r²SCAN predicts that iron monophosphide (FeP) in Cmcm, No. 63 has an average volume per atom of 10.9 Å3/atom. In experiments on FeP (Pna21), the volume is 11.65 Å³/atom (diffraction).
HISS gives VW2C2N in Amm2 (on the lattice of NbW2C2N) a D(E) averaged from about 0.2 eV below to about 0.2 eV above EF of 0.065 states/eV per atom.
r²SCAN predicts that La₄S₂TeSeH₄ in C2/m, No. 12 (-0.75% biaxial strain parallel to (010)) has a static εr of 15.0.
r²SCAN gives Fe₃V in Pm3̄m, No. 221 (remark: doubtful) an average volume per atom of 12.0 Å3/atom.
GGA-PBEsol gives MoLi₃O₃F₃ in R3, No. 146 an average volume per atom of 10.2 Å3/atom.
r²SCAN predicts that MgHfSiO5 in C2/c has an avg. NN distance at the Mg site (5 neighbors) of 2.158 Å.
AM05 gives AlNiSc₂ in P4/mmm, No. 123 a formation energy from the elements of -0.47 eV/atom.
PBEsol+SOC predicts that Zn₄RuMn in P4/mmm, No. 123 has a net spin moment of 0.45 μB per atom.
HSE03 gives HgCdBeSe₃ in P3m1, No. 156 a calculated minimum direct band gap of 1.071 eV.
r²SCAN gives Bi₂Au₂K₂RbCs in Pm, No. 6 a mean bond length at the K site for 7-fold coordination of 3.752 Å and a mean bond length at the Rb site for 7-fold coordination of 3.745 Å.
HISS predicts that TiNbMo4 in P-3m1 has a softest optical mode frequency at q = 0 (negative if unstable) of 179.1 cm-1.
r²SCAN gives TiSrSi₂O₇ in Cmcm, No. 63 (uniaxial strain ε = -0.75% along [001]) a softest optical mode frequency at q = 0 (negative if unstable) of 72.59 cm-1, an orientationally averaged electronic relative permittivity εr,∞ of 3.082 and a directionally averaged long-wavelength refractive index of 1.756.
GGA-PBEsol gives BaSiF6 in R-3m a formation energy from the elements of -3.58 eV/atom. In the lab, it shows a formation enthalpy of -2894 kJ/mol, or -3.749 eV/atom (298 K).
GGA-PBEsol gives InAcS₂ in P2₁/m, No. 11 (remark: doubtful) an electron effective mass of 0.45 mₑ.
r²SCAN predicts that HfNa₂Cs₂Se₃S in P1, No. 1 has a formation energy from the elements of -1.51 eV/atom.
GGA-PBEsol predicts that Zn₃HgS₃Se in P3m1, No. 156 has an average volume per atom of 21.4 Å3/atom.
GGA-PBEsol predicts that Ba4PBiO in I4mm (+1.5% shear strain between [100] and [001]) has a strain energy of 0.351 meV atom⁻¹ and a shear stress of 0.222 GPa.
HSE predicts that HgCd₂STe₂ in I4̄m2, No. 119 has a calculated Eg of 0.78 eV.
HSE predicts that ZnRh₃ in P4/mmm, No. 123 has a calculated Eg of 0.00 eV.
GGA-PBEsol gives LiTlGeF6 in P312 a softest optical mode frequency at q = 0 (negative if unstable) of 49.64 cm-1.
HSE predicts that MoNi3Al2 in P4/mmm has a formation energy from the elements of -0.40 eV/atom.
GGA-PBEsol predicts that CoNi2Ga in P4/mmm (on the lattice of PtNi2Ga) has a net spin moment of 0.50 μB per atom.
r²SCAN gives AlSrSiN₃ in P2₁, No. 4 a mean bond length at the N site for 2-fold coordination of 1.789 Å.
GGA-PBEsol predicts that InCu₂ in C2/c, No. 15 (-1.2% biaxial strain parallel to (010)) has an average volume per atom of 14.4 Å3/atom.